| compound | symmetry | system | functional | result | measured |
|---|---|---|---|---|---|
| KRu4O8 | I4/m | compare: elements | LDA | LDA equilibrium volume 11.09 A^3/atom; E_f (LDA) -1.401 eV/atom; highest LDA on-site magnetic moment 0.00 Bohr magnetons | volume 11.72 Å³/atom (diffraction) |
| Zr2CuSb3 | P-4m2 | compare: mixture | LDA | LDA equilibrium volume 20.90 A^3/atom; E_f (LDA) -0.522 eV/atom | volume 22.51 Å³/atom (diffraction) |